Simulation summary

| Crystal | Space group | Case | observed | Functional | V/N [Å3/atom] |
|---|---|---|---|---|---|
| lithium potassium molybdenum selenide LiKMoSe₄ | I4̄ | - | - | r²SCAN | 38 |
| strontium gallium oxide Sr₂GaO₄ | I4/mmm | - | - | LAK | 14 |
| 1T-TaS₂ | - | - | TaS2 (Fmm2): volume 35.06 Å³/atom (diffraction) | r2SCAN+D3(BJ) | 19 |
| NiAs-type SnCu | - | under biaxial strain of +2.4% in the (101̄0) plane | unstrained SnCu (P63/mmc): volume 19.33 Å³/atom (diffraction) | PBEsol | 19 |
| GeSi₅C₆ | C222 | - | - | r²SCAN | 11 |
| chalcopyrite ZnGeAs₂ | I4̄2d | under biaxial strain of +3.6% in the (001) plane | unstrained ZnGeAs2 (I-42d): volume 22.40 Å³/atom (diffraction) | HSE06 | 24 |
| TiZr₃S₅Se₃ | P3m1 | - | - | optPBE-vdW | 24 |
| zirconium nickel boride ZrNi₃B | Pm3̄m | - | - | MACE-MPA-0 (machine-learned potential) | 12 |
| zinc yttrium gallium silicide Zn₂Y₆Ga₃Si | I4mm | - | - | PBEsol | 22 |
| cesium rubidium cadmium phosphide CsRbCd₂P₂ | P4mm | - | - | r2SCAN+D4+SOC | 29 |
| cobalt aluminum germanide Co₃Al₂Ge | Cmmm | - | - | r2SCAN+rVV10 | 11 |
| Ga₂InNSbAs | Cm | - | - | r²SCAN | 22 |
| Ga₂AlB₂Sb₅ | R3m | - | - | HISS | 24 |
| In₅GaP₅As | P3m1 | under biaxial strain of -1% in the (112̄0) plane | - | r2SCAN+SOC | 25 |
| Be2SSe | I-42d | - | - | r²SCAN | 16 |
| potassium silver fluoride KAgF₂ | P6₃/mmc | - | - | r2SCAN+D3(BJ) | 16 |